According to PBE+SOC, ZrGeSb (P4/nmm) (on the lattice of TiGeSb) has a DOS within ~0.2 eV of EF of 0.297 states/eV per atom.

According to PBE0, zinc blende GaSb (F-43m) (-3% strain along [001], no Poisson relaxation) has a calculated lowest direct bandgap of 1.768 eV. As measured, unstrained GaSb (F-43m) has a band gap of 0.8 eV (80 K, optical absorption edge).

According to GGA-PBEsol, Ni2Si (I4/mmm) has an ab-plane electron-phonon resistivity at 300 K of 6.429 uOhm cm, a ρph(300 K) along c of 3.681 uOhm cm, an EPC constant λ of 0.193 and an electron mean free path (EMFP) at 300 K of 20.20 nm. In the lab, Ni2Si (orthorhombic, Pnma) shows a resistivity of 25 μΩ cm (approximate).

According to optB88-vdW, ordered Hf0.25Ti0.75C (Pm-3m) (remark: doubtful: it includes the strain energy of another functional's geometry) has a ΔE_mix vs. Fm-3m TiC and Fm-3m HfC of 48.49 meV per atom.

At the GGA-PBEsol level, Be3ZnTe4 (P-43m) shows an isotropic aggregate VS of 2.565 km/s and a ΘD (elastic) of 295.8 K.

At the GW (G0W0 from PBE) level, NaCl-type NaBr shows a calculated lowest direct bandgap of 6.821 eV. When it is measured, the band gap is 7.1 eV.

At the GGA-PBEsol level, ordered Si0.5Sn0.5 (P-6m2) (-2.4% isotropic strain within the (0001) plane) shows a ΘD (elastic) of 307.6 K.

According to RPBE, WVN2 (P-6m2) has an E_f of -0.55 eV/atom.

According to r²SCAN, Ti3NbN4 (P4/mmm) has a volume per atom of 9.8 Å³ per atom.

According to optB86b-vdW, B1 YAs ((001)-plane biaxial strain: -4.5%, cell clamped out of plane) has a DOS within ~0.2 eV of EF of 0.117 states/eV per atom, an elastic strain energy of 78.53 meV per atom and a mean biaxial stress (tension positive) of -13.03 GPa.

At the GGA-PBEsol level, NbMo2 (I4/mmm) shows a DOS within ~0.2 eV of EF of 0.502 states/eV per atom, an average Fermi velocity of 7.596 10⁵ m/s, an arithmetic mean of the Voigt and Reuss shear moduli of 105.2 GPa, an E_Hill of 276.7 GPa, a stiffness matrix element C11 of 442.2 GPa and a stiffness matrix element C12 of 154.2 GPa.

At the GGA-PBEsol level, Ti2InC (P63/mmc) shows an ab-plane electron-phonon resistivity at 300 K of 8.544 uOhm cm, a ρph(300 K) along c of 38.48 uOhm cm, an EPC constant λ of 0.127 and an electron mean free path (EMFP) at 300 K of 18.71 nm. As measured, it has a resistivity of 20 μΩ cm (300 K).

According to GGA-PBEsol, wurtzite CdTe (at 3 GPa) has a softest optical mode frequency at q = 0 (negative if unstable) of 21.25 1/cm.

At the GGA-PBEsol level, CoAl (Pm-3m) (in the unit cell of IrAl) shows a DOS within ~0.2 eV of EF of 0.593 states/eV per atom, an average Fermi velocity of 2.668 10⁵ m/s, a largest atomic spin magnetic moment of 0.000 Bohr magnetons, a direction-averaged ωp of 3.662 eV and an orientationally averaged ρλ figure of merit of 17.90 10⁻¹⁶ Ω m².

According to GGA-PBEsol, alpha-Ti (P63/mmc) (+1.5% isotropic strain within the (0001) plane) has a volume per atom of 17.0 Å³ per atom. In experiments on unstrained Ti (P63/mmc), the volume is 17.64 Å³/atom (diffraction).

According to r²SCAN, hawleyite (CdS) has a ν_VRH of 0.371, a longitudinal sound speed in the polycrystalline material of 4.211 km/s, an isotropic aggregate VS of 1.907 km/s and a ΘD (elastic) of 217.4 K. As measured, CdS (P63mc) has a Poisson's ratio of 0.38, a longitudinal speed of sound of 4.25 km/s (single crystal, low temperature, resonant Brillouin scattering), a transverse speed of sound of 1.8 km/s (300 K) and a Debye temperature of 210 K (300 K).

At the HSE06@PBE level, cubic SrF2 (Fm-3m) shows a calculated band gap Eg of 9.10 eV.

According to PET-OMat-S (machine-learned potential), MgAl (Fd-3m) (in the unit cell of LiAl) (remark: without LO-TO splitting) has an ω_max(Γ) of 346 1/cm.

At the AM05 level, hcp Mg (P63/mmc) (remark: doubtful) shows a DOS within ~0.4 eV of EF of 0.372 states/eV per atom.

At the GGA-PBEsol level, HfWMoC3 (P3m1) (remark: without LO-TO splitting) shows an ω_max(Γ) of 669 1/cm.

At the revPBE level, HfRuPtSi2 (I-4m2) shows an E_f of -0.74 eV/atom.

At the rSCAN level, Li2CN2 (I4/mmm) (at 9 GPa) shows an electron effective mass m* of 0.66 m_e.

At the GGA-PBEsol level, CdZn2SSe2 (I-4m2) (remark: without LO-TO splitting) shows an ω_max(Γ) of 284 1/cm.

According to PBEsol+SOC, rock-salt ZrC (Fm-3m) (+1.5% biaxial strain in the (001) plane) has a calculated band gap Eg of 0.00 eV.

According to GGA-PBEsol, RuPdSi2 (P4/mmm) has a softest optical mode frequency at q = 0 (negative if unstable) of 68.69 1/cm.

According to GGA-PBEsol, AlB2N2P (I-4m2) (-1.2% isotropic strain within the (001) plane) has a lattice constant a of 2.934 Å, a cell parameter along the c axis of 12.77 Å, a crystallographic density Dx of 3.251 g/cm³, a mean nearest-neighbour distance of 1.754 Å, a shortest center-to-vertex distance in the Al coordination polyhedron of 1.860 Å and a longest Al–neighbour distance in the first coordination sphere of 1.860 Å.

According to LDA, Pb2ZnSe2Te (I4/mmm) has a K0 of 57 GPa.

At the GGA-PBEsol level, cubic Rb2S (at 2 GPa) shows a K0 of 26 GPa.

According to PET-OMAD-S (machine-learned potential), Li2AuGa (F-43m) has a K0 of 67 GPa.

At the PET-OMAD-S (machine-learned potential) level, TiSi2C3 (I-4m2) shows an E_f of -0.11 eV/atom.

At the GGA-PBEsol level, TiSnS4 (I-4) shows an E_f of -0.67 eV/atom.

According to GGA-PBEsol, ordered ZnS0.5Te0.5 (R3m) (+1.5% isotropic strain within the (0001) plane) has an isotropic aggregate VS of 2.314 km/s and a ΘD (elastic) of 266.8 K.